Simulation summary

MgZn2O3 [I4/mmm], at 1.5 GPa | PET-MAD-S 1.6 (machine-learned potential) | atomic volume: 9.5 Å³/atom
Cr3Bi2 [R-3m] | r²SCAN+rVV10 | atomic volume: 18.1 Å³/atom
K₂SnPbF₆ [Pm] | LDA | atomic volume: 18.3 Å³/atom
27R-SiC [R3m] | EDIP (force field) | atomic volume: 10.4 Å³/atom [experiment: volume = 10.34 Å³/atom (27-layer polytype, diffraction)]
TiNi₅Sb [P4/mmm] | r2SCAN | atomic volume: 13.3 Å³/atom
Cs₄KCuO₂Se [P4/mmm] | PBEsol | atomic volume: 33.2 Å³/atom
CuPdAg₄ [C2/m] | HSE06 | atomic volume: 16.3 Å³/atom
ScAl3B8 [P6/mmm] | r2SCAN | atomic volume: 8.8 Å³/atom